First-principles data

CuGaSSe (P3m1), -1% biaxial strain in the (11-20) plane | PBE | cell length a 3.919 angstrom | cell parameter along the c axis 6.348 angstrom | mass density 4.755 g/cm3 | mean NN distance 2.345 angstrom | distance from gallium to the closest atom in its first coordination shell 2.377 angstrom | d_max from Ga to its first coordination shell 2.473 angstrom
FePdNiPt (P4/mmm), +2.4% biaxial strain in the (001) plane, other dimensions held | PBEsol | magnetic moment per atom 1.14 Bohr magnetons per atom
t-ZrO2, +1.5% uniaxial strain along [001] | PBEsol | cell length a 3.581 angstrom | cell parameter along the c axis 5.254 angstrom | mass density 6.074 g/cm3 | mean NN distance 2.071 angstrom | distance from oxygen to the closest atom in its first coordination shell 2.071 angstrom | d_max from O to its first coordination shell 2.071 angstrom [measured: unstrained ZrO2 (P42/nmc): a = 3.592, c = 5.179 Å (diffraction); unstrained ZrO2 (tetragonal, P42/nmc): density = 6.1 g/cm³]
Na2SO (P31m) | MACE-MPA-0 (machine-learned potential) | V/N 17.9 Å^3/atom
DyCeFe2Si2 (P4mm) | PBEsol | formation energy from the elements -0.68 eV atom⁻¹
WZ AlAs | PBEsol | V/N 22.9 Å^3/atom [measured: AlAs (F-43m): volume = 22.67 Å³/atom (diffraction)]
L12 FeNi3 | LDA | Debye temperature derived from elastic moduli 535.7 K [measured: FeNi3 (phase not stated): Debye temperature = 400 K (calorimetric, approximate value, specific heat)]
antiperovskite La3InN (Pm-3m) | PBE | lowest zone-centre optic mode frequency (negative when imaginary) 79.89 1/cm